Simulation summary

Task: estimate the LDA result for ZrSe2 (P42/nmc).
Answer: cell volume per atom 22.7 Å³/atom

Task: estimate the PBEsol result for Gd2SeP (R-3m, #166).
Answer: cell volume per atom 23.3 Å³/atom

Task: estimate the PBE result for NiAgIn (P63/mmc, #194).
Answer: cell volume per atom 17.0 Å³/atom

Q: What does revPBE give for GeSb2Se4 (I-4m2, #119)?
A: The cell volume per atom is 28.1 Å³/atom.

Task: estimate the LDA result for GeSi4C5 (R3m, #160) (at 6 GPa).
Answer: cell volume per atom 10.0 Å³/atom

Task: estimate the PBE+D3(BJ) result for CuBr2 (C2/m).
Answer: cell volume per atom 24.5 Å³/atom
As measured, it has a volume of 25.58 Å³/atom (293 K, diffraction).

Q: What does PBEsol give for SnSiO4 (C2)?
A: The cell volume per atom is 18.1 Å³/atom.

Q: What does LDA give for B2 TiRu (Pm-3m) (at 3 GPa)?
A: The cell volume per atom is 13.7 Å³/atom.
In experiments on TiRu (Pm-3m) at ambient pressure, the volume is 14.42 Å³/atom (diffraction).